First-principles data

LaScS3 (P3m1) was studied in PBEsol, where its density equals 4.170 g/cm³, its mean nearest-neighbour (NN) spacing equals 2.643 Å, its lattice parameter along the a axis equals 4.403 Å, its unit-cell edge length c equals 6.641 Å and its avg. 1NN shell distance (S site) equals 3.029 Å. NbO2 (I41/amd) was studied in r2SCAN, where its density equals 5.851 g/cm³, its mean nearest-neighbour (NN) spacing equals 2.008 Å, its lattice parameter along the a axis equals 4.014 Å, its unit-cell edge length c equals 8.800 Å and its closest interatomic contact involving niobium equals 2.008 Å. Experiment gives NbO2 (I41/a) a density of 5.9 g/cm³ (X-ray). Within PBEsol, TaSi3C2Ge2 (P3m1) is found to have a density of 5.806 g/cm³, a mean nearest-neighbour (NN) spacing of 2.039 Å, a lattice parameter along the a axis of 3.368 Å, a unit-cell edge length c of 12.65 Å and an average of the 3 shortest interatomic distances from the Ta site of 2.108 Å. W2O3Te3 (Cmmm) was studied in PBEsol, where its density equals 7.168 g/cm³, its mean nearest-neighbour (NN) spacing equals 2.190 Å, its lattice parameter along the a axis equals 9.262 Å, its lattice constant b equals 10.60 Å, its unit-cell edge length c equals 3.769 Å and its average of the 2 shortest interatomic distances from the Te site equals 2.709 Å. Within PBEsol, MoS (P63/mmc) is found to have a density of 7.591 g/cm³, a mean nearest-neighbour (NN) spacing of 2.485 Å, a lattice parameter along the a axis of 3.023 Å, a unit-cell edge length c of 7.075 Å and an average of the 6 shortest interatomic distances from the S site of 2.485 Å. Within PBEsol, Ni (Im-3m) is found to have a density of 9.296 g/cm³, a mean nearest-neighbour (NN) spacing of 2.388 Å, a lattice parameter along the a axis of 2.758 Å and an average of the 8 shortest interatomic distances from the Ni site of 2.388 Å. Experiment gives Ni (Im-3m) a = 2.82 Å (film, 3.5 nm, grazing-angle XRD). Experiment gives Ni (fcc, Fm-3m) a density of 8.9 g/cm³ (298 K). body-centered cubic Na was studied in PBE, where its density equals 1.029 g/cm³, its mean nearest-neighbour (NN) spacing equals 3.639 Å, its lattice parameter along the a axis equals 4.202 Å and its average of the 8 shortest interatomic distances from the Na site equals 3.639 Å. Measurements on Na (Im-3m) find a density of 0.97 g/cm³ (bcc) and a = 4.29 Å (cubic). Within PBE+D3(BJ), VPtSe4 (P2/m) is found to have a density of 7.760 g/cm³, a mean nearest-neighbour (NN) spacing of 2.506 Å, a lattice parameter along the a axis of 5.351 Å, a lattice constant b of 3.571 Å, a unit-cell edge length c of 6.292 Å and an angle between the a and c axes of the conventional cell of 90.25 deg. Within PBEsol, La2TiBiO6 (P4/mmm) is found to have a density of 7.195 g/cm³, a mean nearest-neighbour (NN) spacing of 2.159 Å, a lattice parameter along the a axis of 4.209 Å, a unit-cell edge length c of 8.214 Å and an average of the 6 shortest interatomic distances from the Bi site of 2.155 Å. Within PBEsol, Al4PAs2Sb (Cm) is found to have a density of 3.602 g/cm³, a mean nearest-neighbour (NN) spacing of 2.437 Å, a lattice parameter along the a axis of 13.46 Å, a lattice constant b of 4.061 Å, a unit-cell edge length c of 7.031 Å and an angle between the a and c axes of the conventional cell of 100.0 deg. BaYbPCl (R3m) was studied in PBE, where its density equals 5.161 g/cm³, its mean nearest-neighbour (NN) spacing equals 3.000 Å, its lattice parameter along the a axis equals 4.400 Å, its unit-cell edge length c equals 21.69 Å and its average of the 6 shortest interatomic distances from the Cl site equals 3.260 Å. Within PBEsol, FeCoPt3Ni3 (P-4m2) is found to have a density of 14.61 g/cm³, a mean nearest-neighbour (NN) spacing of 2.557 Å, a lattice parameter along the a axis of 3.667 Å, a unit-cell edge length c of 7.403 Å and an average of the 12 shortest interatomic distances from the Fe site of 2.639 Å. Within r2SCAN, Cd2Mg2ZnTe5 (R3m) is found to have a density of 4.875 g/cm³, a mean nearest-neighbour (NN) spacing of 2.760 Å, a lattice parameter along the a axis of 4.546 Å, a unit-cell edge length c of 55.78 Å and an average of the 4 shortest interatomic distances from the Mg site of 2.786 Å. Within PBEsol, LaH2F (P4/mmm) is found to have a density of 2.719 g/cm³, a mean nearest-neighbour (NN) spacing of 2.302 Å, a lattice parameter along the a axis of 4.607 Å, a unit-cell edge length c of 4.602 Å and an average of the 6 shortest interatomic distances from the La site of 2.303 Å. Within PBEsol, Pt4Pb7Sb (R3) is found to have a density of 13.09 g/cm³, a mean nearest-neighbour (NN) spacing of 2.717 Å, a lattice parameter along the a axis of 9.278 Å, a unit-cell edge length c of 12.01 Å and an average of the 4 shortest interatomic distances from the Pb site of 2.862 Å. Within PBEsol, ordered Al0.25In0.75P (P-43m) (under uniaxial strain of +2% in the [110] direction) is found to have a density of 4.245 g/cm³, a mean nearest-neighbour (NN) spacing of 2.449 Å, a shortest In–neighbor distance in the first coordination shell of 2.539 Å, a longest In bond length in the first coordination shell of 2.552 Å and a mean strain normal to the load axis of -0.568 %. Within PBEsol, h-ScN is found to have a density of 3.727 g/cm³, a mean nearest-neighbour (NN) spacing of 2.131 Å, a lattice parameter along the a axis of 3.691 Å, a unit-cell edge length c of 4.453 Å and an average of the 4 shortest interatomic distances from the Sc site of 2.155 Å. As measured, ScN (cubic, Fm-3m) has a density of 4.21 g/cm³ (theoretical (fully dense) density). Within PBEsol, hexagonal V2N is found to have a density of 6.296 g/cm³, a mean nearest-neighbour (NN) spacing of 1.972 Å, a lattice parameter along the a axis of 4.852 Å, a unit-cell edge length c of 4.497 Å and an average of the 3 shortest interatomic distances from the V site of 1.973 Å. Measurements on it find a density of 5.99 g/cm³ (hexagonal, theoretical density) and a = 4.91, c = 4.541 Å (β, hexagonal ε-Fe2N type, at nitrogen-rich phase boundary). Within PBE, ZnSc2O4 spinel is found to have a density of 4.247 g/cm³, a mean nearest-neighbour (NN) spacing of 2.072 Å, a lattice parameter along the a axis of 8.819 Å and an average of the 6 shortest interatomic distances from the Sc site of 2.126 Å. Co3RuSi4 (R3) was studied in PBEsol, where its density equals 7.209 g/cm³, its mean nearest-neighbour (NN) spacing equals 2.307 Å, its lattice parameter along the a axis equals 6.319 Å, its unit-cell edge length c equals 7.797 Å and its average of the 13 shortest interatomic distances from the Ru site equals 2.586 Å. Within PBEsol, Ba-I is found to have a density of 3.926 g/cm³, a mean nearest-neighbour (NN) spacing of 4.226 Å, a lattice parameter along the a axis of 4.879 Å and an average of the 8 shortest interatomic distances from the Ba site of 4.226 Å. Experimentally, Ba (Im-3m) has a density of 3.58 g/cm³ (bcc) and a = 5.02 Å (bcc, 298 K). Within rev-vdW-DF2, CoCl2 (C2/m) (remark: not the ground state) is found to have a density of 3.609 g/cm³, a mean nearest-neighbour (NN) spacing of 2.407 Å, a lattice parameter along the a axis of 6.130 Å, a lattice constant b of 3.478 Å, a unit-cell edge length c of 5.605 Å and an angle between the a and c axes of the conventional cell of 90.22 deg. When CoCl2 (hexagonal, R-3m) is measured, the density is 3.356 g/cm³ (298 K). Ag2Li2Ta3NbO12 (R3) was studied in PBEsol, where its density equals 7.694 g/cm³, its mean nearest-neighbour (NN) spacing equals 1.988 Å, its lattice parameter along the a axis equals 5.340 Å, its unit-cell edge length c equals 27.73 Å and its average of the 6 shortest interatomic distances from the Ag site equals 2.513 Å. LaIrPb3 (I4mm) was studied in PBE, where its density equals 11.07 g/cm³, its mean nearest-neighbour (NN) spacing equals 2.851 Å, its lattice parameter along the a axis equals 5.012 Å, its unit-cell edge length c equals 11.38 Å and its avg. 1NN shell distance (Pb site) equals 3.024 Å.